Calculated properties

| Compound | Symmetry | System | Theory | Remark | Result | experiment |
|---|---|---|---|---|---|---|
| ScNaS₂ | R3̄m | at the lattice parameters of ScInS₂ | r2SCAN0 | - | calculated lowest direct bandgap 4.048 eV | - |
| Li4H2O2BrCl | Pm | - | HSE06 hybrid DFT | - | calculated lowest direct bandgap 5.165 eV | - |
| Cu₃Ge (copper germanide) | P4/mmm | at the lattice parameters of Pd₃Ge | WC | - | electronic density of states near the Fermi level (within about 0.4 eV) 0.363 states/eV per atom | - |
| HfV₂Al₃In | Fmm2 | - | PET-OMat-S (machine-learned potential) | - | bulk modulus B 119 GPa | - |
| TiRhPdAg | Pmmm | - | PET-MAD-S 1.6 (machine-learned potential) | without LO-TO splitting | highest-frequency Γ mode without LO–TO splitting 228 cm-1 | - |
| TeSe₃ | R3̄c | - | optB88-vdW | doubtful | electronic density of states near the Fermi level (within about 0.2 eV) 0.564 states/eV per atom | - |
| LaPt2ZnSi2 | P-3m1 | - | GGA-PBEsol | - | resistivity ρ at 300 K 50.6 micro-ohm cm | - |
| ZrNiSi₄ | R3̄m | - | PET-OMat-S (machine-learned potential) | - | ΔHf -0.40 eV atom⁻¹ | - |
| GaB₂NAs₂ | P3m1 | - | MS2 | - | calculated lowest direct bandgap 0.261 eV | - |
| RhIr₂Al₃ | P4/mmm | at the lattice parameters of RhNi₂Al₃ | HSE06 hybrid DFT | - | electronic density of states near the Fermi level (within about 0.2 eV) 0.140 states/eV per atom | - |
| LiO2Cl | Cmcm | at 2 GPa | DD-r2SCANH | - | calculated VBM–CBM gap 6.72 eV | - |
| MgSnBr₆ | R3̄ | - | HSE06 hybrid DFT | - | calculated lowest direct bandgap 2.215 eV | - |
| BaGe₂ (barium digermanide) | P3̄m1 | at the lattice parameters of BaSi₂ | HISS | - | lowest q = 0 optical phonon frequency ν_opt (minus sign if imaginary) 112.1 cm-1 | - |
| Ti₅Ge | Cmmm | - | r2SCAN meta-GGA | - | electron-phonon coupling strength λ 0.404; mean free path le of conduction electrons at room temperature 2.901 nm | - |
| Ba₂OTe | P4/nmm | [001], [100] shear strain component = +1.5% | CAM-B3LYP | - | calculated lowest direct bandgap 5.395 eV | unstrained Ba2OTe (P4/nmm): optical gap 3.0 eV (approximate value) |
| Cu2PbO2 | C2/c | - | r2SCAN meta-GGA | - | lattice parameter along the a axis 8.123 angstrom; cell length b 8.350 angstrom; c-axis length 6.010 angstrom; volumetric mass density 8.092 g/cm^3; mean nearest-neighbour distance 1.929 angstrom; lattice angle β of the conventional cell 132.5 deg | a = 8.223, b = 8.289, c = 6.015 Å (diffraction, on the paper's own axes) |
| MgHfAu₂Si₂ | P6̄m2 | - | GGA-PBEsol | without LO-TO splitting | highest-frequency Γ mode without LO–TO splitting 336 cm-1 | - |
| Zr₄CoPd | P4/mmm | - | r2SCAN meta-GGA | - | net magnetization 0.20 μB per atom | - |
| L12 Pd3Sn | Pm-3m | +3% biaxial strain in the (110) plane | vdW-DF3-opt1 | - | ΔE vs. the undeformed cell 22.63 meV atom⁻¹; mean in-plane normal stress in the tension-positive convention 7.657 GPa | - |
| Hf2SnSSe5 | Cm | +2% uniaxial strain along [010] | HSE06+D3(BJ) | - | atomic volume 24.2 A^3/atom | - |
| gamma′-trinickel aluminide | Pm3̄m | +2.4% equibiaxial strain in (110) | HSE06 hybrid DFT | - | net magnetization 0.31 μB per atom | unstrained Ni3Al (L12, Pm-3m): saturation moment per atom 0.0575 μB |
| BaAl2S4 | I422 | - | LMBJ | - | calculated lowest direct bandgap 4.991 eV | BaAl2S4 (cubic, Pa-3): band gap 4.1 eV |
| VRuNiAu | Pmmm | - | r2SCAN meta-GGA | doubtful | atomic volume 13.6 A^3/atom | - |
| ScNi₅ | F4̄3m | -0.8% equibiaxial strain in (111) | GGA-PBEsol | - | electronic density of states near the Fermi level (within about 0.2 eV) 1.404 states/eV per atom; ΔE vs. the undeformed cell 1.628 meV atom⁻¹; mean in-plane normal stress in the tension-positive convention -2.870 GPa | - |